BiTeI (space group P3m1) was studied in r2SCAN+D4, where its calculated excess of a free layer's least direct gap over its band gap equals 0.35 eV, its depth of a free layer's highest filled level below the vacuum's equals 6.01 eV, its step in the vacuum level across a free layer equals 0.40 eV, its calculated excess of a free layer's band gap over the crystal's equals 0.35 eV and its net moment of a free layer equals 0 μB per nm².

Within DFT (r2SCAN), ZnBaPH (space group P4/nmm) is found to have a calculated band gap of 0.69 eV.

Sr2SiO4 (space group P21/m) (no spin) was studied in DFT (r2SCAN), where its calculated band gap equals 5.26 eV.

cubic Li3Sb was studied in HSEsol, where its calculated least direct gap equals 3.22 eV, its density equals 3.48 g/cm³ and its energy above competing phases equals -85 meV/atom. When it is measured, the density is 3.29 g/cm³ (β). When Li3Sb (Fm-3m) is measured, the smallest direct gap is 3.1 eV (film, optical).

Within PBEsol+DMFT at 600 K with U = 6.9 eV and a fixed double counting, paramagnetic, Zr8Fe4B (space group Fd-3m) (u: 6.9, double counting: fixed, kelvin: 600) is found to have a paramagnet's gap by DMFT of 0.0 eV, a mass enhancement by DMFT of 1.3, an electronic heat capacity coefficient γ by DMFT, per formula unit of 40.3 mJ/(mol K²), a paramagnet's largest lasting local moment along one axis by DMFT of 0.5 μB and a largest instantaneous local moment along one axis by DMFT of 1.92 μB.

ZnScPS (space group P63mc) was studied in r2SCAN+rVV10, where its formation energy equals -1.31 eV/atom.

Within DFT (r2SCAN), TaLi3O4 (space group P4/mmm) is found to have a calculated band gap of 1.23 eV. Experimentally, TaLi3O4 (alloy, Fm-3m) has a band gap of 4.65 eV.

Ni3Cs2S2 (space group R-3m) was studied in DFT (r2SCAN), where its density equals 4.20 g/cm³, its energy above competing phases equals 187 meV/atom, its cohesive energy equals 3.58 eV/atom and its states at Fermi level equals 0.34 per eV per atom.

K2MoO2S2 (space group C2/c) was studied in hybrid DFT (HSE06), where its calculated band gap equals 2.79 eV.

Within DFT (r2SCAN), KCN (space group R3m) is found to have a net magnetic moment of 0.00 μB/atom.

Within DFT (r2SCAN), WHgPb2O6 (space group P-1) is found to have a calculated band gap of 2.96 eV.

spinel MnFe2O4 (space group Fd-3m) was studied in r2SCAN+U, where its splitting of the conduction edge between the spins equals 2.33 eV.

Within DFT (r2SCAN), FeTiGe (space group P-62m) (NSP calculation) is found to have a shear modulus of 81.7 GPa and a Young's modulus of 214 GPa.

Cr2CuLiS4 (space group Imma) was studied in DFT (r2SCAN), where its formation energy equals -1.02 eV/atom.

FeSb2O6 (space group P42/mnm) was studied in DFT (r2SCAN) (remark: the magnetic order is undecided), where its net magnetic moment equals 0.46 μB/atom.

Within DFT-PBE, SnCa3Cs2Sb4 (space group P42/mcm) is found to have a density of 3.81 g/cm³, an energy above competing phases of 71 meV/atom and a cohesive energy of 2.77 eV/atom.

Within DFT (r2SCAN), FeCaN2 (space group I-42d) is found to have a net magnetic moment of 0.00 μB/atom.

MnSiN2 (space group Pna21) was studied in DFT-PBE, where its net magnetic moment equals 0.00 μB/atom.

Within r2SCAN+U, Fe4YO6 (space group R-3m) is found to have a largest atomic moment of 4.05 μB, a magnetisation of 0.00 T and a lead of parallel spins over the best other order of -26 meV per magnetic atom.

Within r2SCAN linear response, mean field, FeMnCsTe3 (space group C2/m) is found to have a mean-field Néel temperature by linear response of 1336 K.

Within DFT (r2SCAN), V4MnO5 (space group C2/m) is found to have a net magnetic moment of 0.00 μB/atom.

TiRb3Cl2F4 (space group P4/mmm) was studied in r2SCAN+U, where its volume equals 22.4 Å³/atom.

Within DFT (r2SCAN), HgCu4Y (space group F-43m) is found to have a net magnetic moment of 0.00 μB/atom.

Within DFT (r2SCAN), Al3Co4Fe (space group Im-3m) is found to have a net magnetic moment of 0.62 μB/atom.

geikielite (MgTiO3) (space group R-3) was studied in r2SCAN+U, where its density equals 3.89 g/cm³. When it is measured, the density is 3.85 g/cm³.

ZnS2O7 (space group P21) was studied in a fit to the RPA's screening (on r2SCAN's bands), where its inverse range of the screening equals 1.39 Å⁻¹.

Within hybrid DFT (HSE06), AlLuBa2O5 (space group P63/mmc) is found to have a volume of 16.9 Å³/atom.

VRbI3 (space group P63/mmc) was studied in r2SCAN+U, where its density equals 4.38 g/cm³ and its energy above competing phases equals 9 meV/atom.

Within DD-r2SCANH with spin-orbit coupling, BaAlF5 (space group P212121) is found to have an excess of the least direct gap over the band gap by DD-r2SCANH of 0.00 eV.

Within DFT (r2SCAN), AgPt3O4 (space group Pm-3n) is found to have a volume of 11.9 Å³/atom.

Within r2SCAN+rVV10, CrAsS (space group P213) is found to have a net magnetic moment of 1.00 μB/atom.

Mn4RhBi4 (space group P63/mmc) was studied in DFT (r2SCAN), where its largest atomic moment equals 4.23 μB, its magnetisation equals 0.94 T, its size of the spin polarisation at Fermi level equals 17 % and its lead of parallel spins over the best other order equals 108 meV per magnetic atom.